MACE-MPA-0 (machine-learned potential) run on ordered MgSe₀.₆Te₀.₄ (R3m, No. 160) finished: cell volume per atom = 29.9 Å³ per atom
PET-OMat-S (machine-learned potential) run on A15 Mo₃Ir, ε_[111] = -2%, uniaxial finished: cell volume per atom = 15.4 Å³ per atom
PET-MAD-S 1.6 (machine-learned potential) run on HfSiC₂ (P6₃mc, No. 186), pressurized to 7.5 GPa finished: cell volume per atom = 12.6 Å³ per atom
SevenNet-0 (machine-learned potential) run on Sb2Se3 (Fdd2) (remark: doubtful: it relaxed to a cell whose proportions differ from the given one's by over 8%) finished: cell volume per atom = 31.4 Å³ per atom; vs experiment: Sb2Se3 (Pnma): volume = 27.09 Å³/atom (diffraction)
rev-vdW-DF2 run on SnTeH₂ (R-3m, No. 166) finished: cell volume per atom = 17.6 Å³ per atom
LDA run on CdIn₂SiAs₂P₂ (Fmm2, No. 42) finished: cell volume per atom = 24.0 Å³ per atom
PET-MAD-S 1.6 (machine-learned potential) run on AgLi2LaP2 (P-3m1), -1.5% uniaxial strain along [0001] finished: cell volume per atom = 17.9 Å³ per atom
HISS run on BaSrAg₂Ga₆ (Amm2, No. 38) finished: cell volume per atom = 22.3 Å³ per atom
r²SCAN+SOC run on NaGaIn2Cl6 (R-3) finished: cell volume per atom = 26.0 Å³ per atom
PET-OMAD-S (machine-learned potential) run on NaNbS₃ (Amm2, No. 38) finished: cell volume per atom = 22.3 Å³ per atom
LDA run on Ga₆Se₅S (P3m1, No. 156) finished: cell volume per atom = 23.0 Å³ per atom
PBEsol run on ScAgGa (Cmcm, No. 63) finished: cell volume per atom = 17.9 Å³ per atom
WC run on Nb₂Pd (I4/mcm, No. 140), (001)-plane biaxial strain: -2.4% finished: cell volume per atom = 16.7 Å³ per atom
HSE06 run on Pt₂CuGa (P4/mmm, No. 123) finished: cell volume per atom = 14.0 Å³ per atom
r2SCAN run on Y2GeO5 (Cmc21) finished: cell volume per atom = 13.4 Å³ per atom; vs experiment: Y2GeO5 (C2/c): volume = 14.09 Å³/atom (300 K, diffraction)
PET-MAD-S 1.6+D3(BJ) (machine-learned potential) run on lead(IV) chloride (C2/c, No. 15), pressurized to 3 GPa finished: cell volume per atom = 25.3 Å³ per atom
N12 run on Ta₂Ni (Fmmm, No. 69) finished: cell volume per atom = 15.2 Å³ per atom; vs experiment: Ta2Ni (I4/mcm): volume = 15.69 Å³/atom (diffraction)
PBEsol run on CdHg₂SeTe₂ (P3m1, No. 156) finished: cell volume per atom = 32.5 Å³ per atom
optB88-vdW run on SnN₂ (Pa-3, No. 205) finished: cell volume per atom = 11.7 Å³ per atom
TM run on MgTiF6 (Fm-3m) finished: cell volume per atom = 14.2 Å³ per atom
PET-OMAD-S (machine-learned potential) run on Mg₄ZnCdS₆ (C2/m, No. 12), pressurized to 5 GPa finished: cell volume per atom = 16.6 Å³ per atom
optB88-vdW run on MnCo (Pm-3m, No. 221), (110)-plane biaxial strain: +1.2% finished: cell volume per atom = 11.6 Å³ per atom
r2SCAN run on AlB2-type ScB2 (P6/mmm), +0.8% biaxial strain in the (0001) plane finished: cell volume per atom = 10.2 Å³ per atom; vs experiment: unstrained ScB2 (P6/mmm): volume = 10.08 Å³/atom (diffraction)
HSE06 run on HgSnBiAs (I212121) finished: cell volume per atom = 33.0 Å³ per atom
MACE-MPA-0 (machine-learned potential) run on InAl₃Sb₂As₂ (Cm, No. 8) finished: cell volume per atom = 27.8 Å³ per atom
HSE06 run on Au2Cu2TiS4 (I-42m) finished: cell volume per atom = 19.7 Å³ per atom
HSE06 run on In₄N₂PAs (I-4, No. 82), (001)-plane biaxial strain: -1.5% finished: cell volume per atom = 20.2 Å³ per atom
PBEsol run on KNaSn₂Bi₂ (P4mm, No. 99) finished: cell volume per atom = 36.4 Å³ per atom
PBEsol run on Ba2ScO3Cl (P4/nmm) finished: cell volume per atom = 18.2 Å³ per atom
PBEsol run on NaLi₂Se₉ (Imm2, No. 44) finished: cell volume per atom = 22.5 Å³ per atom
PET-OMAD-S (machine-learned potential) run on Sc₄Nb₄SnGe₃ (I4mm, No. 107) finished: cell volume per atom = 19.2 Å³ per atom
PET-OMat-S (machine-learned potential) run on MgTl₂SiTe₄ (I-42m, No. 121), ε_[100] = -1.5%, uniaxial finished: cell volume per atom = 32.7 Å³ per atom